* Ga2Al3N2P3 in P1, #1, Si-on-Al substitution (Si_{Al}) (site 2 of 3), 1 in every 9 substituted: DFT (r2SCAN) a-axis length 3.544 Å, b lattice parameter 4.883 Å, lattice constant c 9.594 Å, avg. dopant–NN distance 1.796 Å, atomic volume change ΔΩ/Ω_0 -1.076 %
* Cd4SnGe3As8 in C2, #5: optB86b-vdW (remark: doubtful: it includes the strain energy of another functional's geometry) heat of formation 0.0 eV/atom
* In4AlP2As3 in Cm, #8, Hg-on-In substitution (Hg_{In}) (site 2 of 4), 1 in every 12 substituted: HSEsol calculated E_gap (HOMO-LUMO) 0.000 eV
* Pb2SSe in Pmn21, (100) surface, 8.6 Å film: DFT (r2SCAN) surface energy γ 0.3 J/m²
* Zn2SnSiP4 in C2, #5: DFT-PBEsol CBM effective mass 0.38 m0
* CaMn2I6 in P-31m, #162, Se-on-I substitution (Se_{I}), 1 in every 18 substituted: vdW-DF-C09 cell spin magnetic moment 29 Bohr magnetons, highest spin moment of any atom 4.461 Bohr magnetons
* Mg5Zn in R32, (10-10) surface, 9.2 Å film: HISS (remark: doubtful: it includes the strain energy of another functional's geometry) surface energy γ 0.8 J/m²
* ScMnGe in P4/nmm, (100) surface, 9.5 Å film: DFT-PBEsol magnetic moment 0.7 μ_B/atom
* Zr3NbC4 in Cmmm, #65: optB88-vdW DOS within ~0.4 eV of E_F 0.253 states/eV per atom
* Hf3ZrSe12 in Cm, #8: r2SCAN+D3(BJ) alloy formation enthalpy from the P21/m parent compounds HfSe3 and ZrSe3 0.044 meV atom⁻¹
* Rh2NiZn3 in P-3m1, #164, Al-on-Zn substitution (Al_{Zn}) (next to 1 Ni, 7 Rh and 6 Zn), 1 in every 18 substituted: DFT (LDA) (remark: doubtful: it includes the strain energy of another functional's geometry) ΔE_sub -1.7 eV
* TaRh2Zn in I4/mmm, #139, (100) face, thickness t = 10.2 Å: hybrid DFT (HSE06) WF 4.5 eV
* Pt9CuSn2 in P4/mmm, #123, Pd-on-Pt substitution (Pd_{Pt}) (site 4 of 4), 1 in every 18 substituted: DFT (r2SCAN) DOS within ~0.4 eV of E_F 0.727 states/eV per atom
* CoIn4 in R-3m, #166, Cd-on-In substitution (Cd_{In}) (12-fold site), 1 in every 28 substituted: DFT (r2SCAN) DOS within ~0.4 eV of E_F 0.424 states/eV per atom
* Au3Ag in P-6m2, #187, (11-20) face, thickness t = 7.1 Å: EAM (force field) surface energy γ 1.1 J/m²
* B5P2AsSb2 in Imm2, #44: HISS CBM effective mass 0.35 m0
* KMoPO5Cl in P4/nmm, #129, Si-on-P substitution (Si_{P}), 1 in every 4 substituted: DFT (r2SCAN) ΔE_sub -0.9 eV
* Y4RuSe3 in Cmmm, #65: DFT (r2SCAN) calculated VBM–CBM gap 0.0 eV
* Mg4ScZn5 in P4/mmm, #123, neutral Sc monovacancy (V_{Sc}), pure-element reservoirs, 40-atom supercell: hybrid DFT (HSE06) (remark: doubtful: it includes the strain energy of another functional's geometry) formation energy 1.4 eV
* Hf3PtS8, neutral Pt-on-Hf antisite (Pt_{Hf}) (site 1 of 2) in a sheet, cell size N_atoms = 36: DFT (r2SCAN) calculated largest E_g near the Fermi energy 1.540 eV, calculated E_gap (HOMO-LUMO) 1.540 eV
* Ta4MoCr in P4/mmm, #123, (110) face, thickness t = 8.9 Å: hybrid DFT (HSE06) WF 4.8 eV
* tin(II) iodide in C2/m, #12, ultrathin sheet, 1 layer thick: optB88-vdW ionisation energy 6.1 eV [experimental value: SnI2 (C2/m): ionisation energy 5.64 eV (film, UPS)]
* Ba2MgBi2 in Cmc21, (110) surface, 9.6 Å film: DFT (LDA) (remark: doubtful: it includes the strain energy of another functional's geometry) surface energy γ 0.8 J/m²
* Sc2Au3In in P-3m1, #164, neutral Au monovacancy (V_{Au}) (next to 6 Au, 3 In and 5 Sc), pure-element reservoirs, 36-atom supercell: MACE-MPA-0 (machine-learned potential) formation energy 1.4 eV
* FeAuZn in P4/nmm, (100) surface, 11.8 Å film: hybrid DFT (HSE06) WF 4.1 eV
* FeCo4Pt in P6/mmm, #191: hybrid DFT (HSE06) magnetic moment 1.9 μ_B/atom
* RbScTe2 in R-3m, #166, (11-20) face, thickness t = 4.3 Å: TASK ionisation energy 5.0 eV
* HfTa2MoC3 in Cm: hybrid DFT (HSE06) volume 12 Å^3/atom
* TaMoReS6, neutral Mo-on-S antisite (Mo_{S}) (next to 1 Re and 2 Ta) in a sheet, pure-element reservoirs, 27-atom supercell: DFT-PBEsol formation energy 5.8 eV
* Zr2Ta2AlC3 in P3m1, #156, B-on-C substitution (B_{C}) (site 4 of 6), 1 in every 24 substituted: optPBE-vdW DOS within ~0.4 eV of E_F 0.324 states/eV per atom
* Hf2NbGa in P4/mmm, #123: hybrid DFT (HSE06) DOS within ~0.2 eV of E_F 0.795 states/eV per atom, avg. Fermi velocity v_F 4.458 10⁵ m/s
* Pd2Ge2S4TeSe in Cm: r2SCAN+rVV10 (remark: doubtful: two programs disagree under rev-vdW-DF2) CBM effective mass 0.37 m0